Calculated properties

Compound; Space group; System; Functional; Remark; Result; measured
LaRu4P12; Im-3; -; PBE0; -; formation energy from the elements -0.9 eV/atom; -
cubic dysprosium sesquioxide; -; -; r2SCAN+rVV10; 4f levels left out; theoretical min. direct gap 4.47 eV; band gap 5.0 eV
Mo2N; I41/amd; -; r2SCANh; -; "cell length a 4.240 Å; length of lattice vector c 7.903 Å"; a = 4.204 Å (β, tetragonal)
1T-vanadium(IV) selenide; -; -; PBE+U; -; bulk modulus B0 13 GPa; bulk modulus 46.5 GPa (1T trigonal, 300 K, high-pressure powder x-ray diffraction)
zinc blende ZnS; -; -; r2SCAN meta-GGA; -; cell length a 5.390 Å; a = 5.43 Å (zinc blende)
rock-salt RbF; Fm-3m; on the r2SCAN structure; AFQMC; in a supercell of 8 atoms, carried to the infinite crystal by the RPA; V/N 22 Å3/atom; volume 22.43 Å³/atom (diffraction)
corundum-type Mg4Ta2O9; P-3c1; on the r2SCAN structure; r2SCAN with independent particles and HSE06's gap, where absorption reaches 1 per μm; -; theoretical optical bandgap (Eg^opt) 6.01 eV; -
cubic potassium metatantalate; -; -; r2SCAN+rVV10; -; theoretical min. direct gap 3.27 eV; smallest direct gap 4.15 eV (295 K, spectroscopic ellipsometry)
rock salt silver monochloride; -; -; r2SCANh; -; ε∞ 4.22; electronic permittivity 4 (square of refractive index)
SeO2; P42/mbc; -; HSE06+D3; -; "cell length a 8.286 Å; length of lattice vector c 5.028 Å"; a = 8.35, c = 5.05 Å (tetragonal)
inverse spinel magnesium thioindate; Imma; -; B3LYP; -; theoretical VBM–CBM gap 2.0 eV; -
Cs2CrO4; Pnma; -; r2SCANh; -; theoretical VBM–CBM gap 4.4 eV; -
rutile-type manganous fluoride; -; -; r2SCAN meta-GGA; -; "longitudinal sound velocity 5.88 km/s; transverse sound speed cT 2.72 km/s; Debye temperature (ΘD) 376 K"; longitudinal speed of sound 5.71 km/s (rutile, polycrystal), transverse speed of sound 2.841 km/s (rutile, 300 K, Hill average of single-crystal constants, pulse ultrasonic), Debye temperature 392.4 K (rutile, 293 K, from elastic constants, Hill average of single-crystal constants, pulse ultrasonic)
NaCl-type thorium monosulphide; -; -; revPBE; -; V/N 24 Å3/atom; volume 22.80 Å³/atom (diffraction)
tetragonal barium dioxide; I4/mmm; -; PBE0; -; "cell length a 3.803 Å; length of lattice vector c 6.855 Å"; a = 3.78 Å (diffraction)
cerous phosphate; P21/c; -; revPBE, Reuss's bound, as under hydrostatic pressure; -; bulk modulus B0 86 GPa; bulk modulus 121 GPa (polycrystal)